Computed values

When Cu2MgSnS2Se2 (C2, no. 5) is calculated with GAM, the computed E_g (direct) is 0.351 eV.
We ran HSEsol on ZrGeO4 (I41/a, no. 88) (biaxially strained by -1.5% in the (001) plane) and found that its computed E_g (direct) is 6.082 eV.
We ran TASK on HgBe3S3Te (P3m1, no. 156) and found that its computed E_g (direct) is 1.265 eV.
Experiment gives Kr (solid, Fm-3m) at ambient pressure a band gap of 11.7 eV (from Wannier series limit, n=2 and 3 lines, optical exciton series). We ran HISS on Kr (Fm-3m) (at 8 GPa) and found that its computed E_g (direct) is 9.900 eV and its median of the optical transition energies is 14.53 eV.
We ran HSE06 on CdGeBr4 (C2/m) and found that its computed E_g (direct) is 3.599 eV.
When CaIn2I4 (C2/m, no. 12) is calculated with PBEsol, the computed E_g (direct) is 2.332 eV.
When LiVSe2 (R3m, no. 160) (biaxially strained by +1.5% in the (0001) plane) is calculated with HSE06, the computed E_g (direct) is 0.733 eV, the harmonic mean of the directional hole effective masses is 1.163 m₀, the strain energy is 4.254 meV per atom and the mean in-plane stress σ_∥ (positive = tensile) is 2.691 GPa.
We ran vdW-DF3-opt1 on PS2 (C2, no. 5) (constrained to the AsS2 lattice) and found that its computed E_g (direct) is 1.955 eV.
Experiment gives unstrained CaB6 (Pm-3m) a band gap of 1.0 eV. When CaB6 (Pm-3m) (on the lattice of BaB6) is calculated with r²SCAN, the computed E_g (direct) is 0.205 eV.
We ran HISS on Cu2CdPbS3Te (Cm, no. 8) (remark: doubtful) and found that its computed E_g (direct) is 0.641 eV.
When NaLiHfF6 (P312, no. 149) is calculated with OFR2, the computed E_g (direct) is 7.913 eV.
When Cu4In2Al2S6TeSe (P1, no. 1) is calculated with GLLB-SC, the computed E_g (direct) is 1.904 eV.
When KInBr3 (R3, no. 146) is calculated with r²SCAN, the computed E_g (direct) is 2.053 eV.
We ran HSE06 on ScYSe3 (P21/m, no. 11) (constrained to the ScBiSe3 lattice) and found that its computed E_g (direct) is 2.118 eV.
Experiment gives BaSrTi2O6 (alloy, Pm-3m) a smallest direct gap of 3.96 eV (film, optical transmittance). When BaSrTi2O6 (Cm, no. 8) is calculated with PBEsol, the computed E_g (direct) is 2.290 eV.
We ran B3PW91 on HgB2C8N8 (P-3m1, no. 164) (under 0.5 GPa pressure) and found that its computed E_g (direct) is 6.697 eV.
We ran HSE06 on Hf3Si4C7 (R3m) (on the lattice of Ti3Si4C7) and found that its computed E_g (direct) is 1.584 eV.
We ran HISS on Ga4Al4Se7S (P3m1, no. 156) (+4.5% (0001) biaxial strain, out-of-plane dimension fixed) and found that its computed E_g (direct) is 1.372 eV.
We ran HSE12s on AlGaNb2O8 (Cm) and found that its computed E_g (direct) is 5.603 eV.
We ran HSE06+D3 on CFN (I4mm, no. 107) (under 4 GPa pressure) and found that its computed E_g (direct) is 8.145 eV.
When Cd4Zn4Se7Te (Pmm2, no. 25) (shear strain of +4.5% between the [001] and [100] directions) is calculated with GW (G0W0 from HSE06), the computed E_g (direct) is 1.728 eV.
Experimentally, SiO2 (P42/mnm) has an optical gap of 8.75 eV (single crystal, 290 K, optical absorption threshold). When SiO2 (Pnma) is calculated with HSE06, the computed E_g (direct) is 8.072 eV.
When Sc3Y2Ga2N7 (R3m, no. 160) (biaxially strained by +1.2% in the (0001) plane) is calculated with HSE06, the computed E_g (direct) is 2.226 eV.
We ran HSE06 on Al2SSe2 (I41md, no. 109) (under 1 GPa pressure) and found that its computed E_g (direct) is 3.518 eV and its harmonic mean of the directional hole effective masses is 0.496 m₀.
We ran r²SCAN+rVV10 on Sn4Se3SC4N4F4 (Pm) (+1.5% biaxial strain in the (001) plane) and found that its computed E_g (direct) is 2.967 eV.
When InGa3P2Sb2 (Cmm2, no. 35) is calculated with B3PW91, the computed E_g (direct) is 0.794 eV.
We ran RS-DDH on Li3NbS2Se2 (Cmm2, no. 35) and found that its computed E_g (direct) is 4.706 eV.
When CsNbCl6 (R-3m, no. 166) is calculated with LDA, the computed E_g (direct) is 2.085 eV.
We ran DD-PBE0 on C18H10F6 (P-1, no. 2) (under 4 GPa pressure) and found that its computed E_g (direct) is 2.075 eV.
We ran GW (G0W0 from PBE) on Tl2SnCl6 (Fm-3m) (+1.5% biaxial strain in the (001) plane) and found that its computed E_g (direct) is 4.267 eV.
We ran evGW0@r²SCAN on Ba4Sr3MgGe4 (Pm, no. 6) (constrained to the Ba4Sr3MgSi4 lattice) and found that its computed E_g (direct) is 0.225 eV.
We ran HSE06 on Ag2PbSiSe2Te2 (C2, no. 5) and found that its computed E_g (direct) is 1.630 eV.